Simulation summary

Q: What does r2SCAN-L give for TaNb3C4 (Pm-3m)?
A: The cell volume per atom is 11.3 Å^3/atom.

Task: estimate the SevenNet-0 (machine-learned potential) result for Sr$_2$Sc$_3$InO$_8$ (Cm) (under biaxial strain of +2.25% in the (100) plane, other dimensions fixed).
Answer: lowest zone-center optical phonon frequency (negative if imaginary) 67.60 1/cm

Task: estimate the r2SCAN meta-GGA result for TiPd$_2$In (P4/mmm).
Answer: bulk resistivity × MFP, basal plane 13.81 10⁻¹⁶ Ω m² and product of resistivity and electron mean free path along the c direction 30.90 10⁻¹⁶ Ω m²

Task: estimate the r2SCAN meta-GGA result for YZrP$_2$ (C2/m).
Answer: cell volume per atom 20.4 Å^3/atom

Q: What does PBE0 give for BaCu2GeSe4 (I222) (-0.75% biaxial strain in the (001) plane)?
A: The E(ε) − E(0) is 0.604 meV atom⁻¹ and the average in-plane normal stress (+ tensile, − compressive) is -0.493 GPa.

Q: What does GFN1-xTB (tight binding) give for ZrW$_2$SSe$_5$ (Cm)?
A: The cell volume per atom is 20.4 Å^3/atom.

Task: estimate the MACE-MPA-0 (machine-learned potential) result for Ba$_3$PbZr$_2$O$_9$ (P$\bar{3}$m1).
Answer: elastic stiffness coefficient c$_{44}$ 76.04 GPa, Poisson's ratio (Voigt–Reuss–Hill average) 0.270, polycrystalline longitudinal elastic wave velocity v$_l$ 5.859 km/s, speed of sound (shear waves, polycrystal) 3.287 km/s and Debye temperature from elastic wave velocities 434.6 K

Q: What does HISS give for CsAuF$_5$ (C2/m)?
A: The calculated E$_g$ is 0.00 eV.

Q: What does vdW-DF3-opt2 give for LiSb$_3$O$_4$Cl$_2$ (Amm2) ((100)-plane biaxial strain: +1%)?
A: The cell volume per atom is 16.8 Å^3/atom.

Q: What does r2SCAN50 give for cubic vacancy-ordered double perovskite rubidium hexaiodotellurate (using the Cs$_2$TeI$_6$ cell parameters)?
A: The calculated E$_g$ is 3.77 eV.
As measured, unstrained Rb2TeI6 (P4/mnc) has an optical gap of 1.43 eV (optical).

Task: estimate the SCAN result for ScZrW$_4$ (F$\bar{4}$3m).
Answer: electronic density of states near the Fermi level (within about 0.2 eV) 0.660 states/eV per atom

Task: estimate the optB88-vdW result for KAuSe$_2$ (P4/mbm).
Answer: cell volume per atom 27.5 Å^3/atom
Experiment gives it a volume of 27.16 Å³/atom (diffraction).